{"compound": "defect chalcopyrite Ga2MnSe4", "system": "ε_biax = -3.6% in the (001) plane, all other strains zero", "method": "mBJ", "maximum local spin moment [μB]": 4.203, "lab value": "unstrained Ga2MnSe4 (I-4): ordered moment 4.8 μB (for Mn, neutron powder diffraction at 4.2 and 3 K)"}
{"compound": "tetragonal ordered Ba0.8Ca0.2O", "space_group": "I4/m, no. 87", "method": "PBEsol", "hole effective mass (harmonic mean over directions) [m₀]": 0.924, "VRH shear modulus G [GPa]": 39.28, "aggregate Young's modulus Y (VRH) [GPa]": 100.8, "elastic stiffness c11 [GPa]": 134.2, "elastic stiffness c12 [GPa]": 53.78, "elastic stiffness c13 [GPa]": 47.68}
{"compound": "orthorhombic ordered Cd0.2Zn0.8Te", "space_group": "Imm2, no. 44", "method": "HSE06", "theoretical VBM–CBM gap [eV]": 2.0}
{"compound": "CuFeSe2", "space_group": "P-4m2", "method": "LDA+SOC", "remark": "not the ground state", "net magnetization [Bohr magnetons per atom]": 0.8}
{"compound": "rhombohedral PdO2", "space_group": "R-3m, no. 166", "method": "MACE-MPA-0+D3(BJ) (machine-learned potential)", "wavenumber of the lowest-lying optical phonon at the Brillouin zone centre (negative if imaginary) [cm^-1]": 437.3}
{"compound": "hexagonal InAl2P3", "space_group": "P6322, no. 182", "method": "SCAN", "theoretical VBM–CBM gap [eV]": 0.0}
{"compound": "Ni3Sn", "space_group": "P63/mmc", "system": "-0.8% biaxial strain in the (0001) plane", "method": "PBEsol", "average volume per atom [Å³ per atom]": 12, "lab value": "unstrained Ni3Sn (P63/mmc): volume 12.89 Å³/atom (diffraction)"}
{"compound": "orthorhombic Nb2TaN", "space_group": "Cmmm, no. 65", "method": "RPA@r2SCAN", "formation energy [eV atom⁻¹]": -0.6}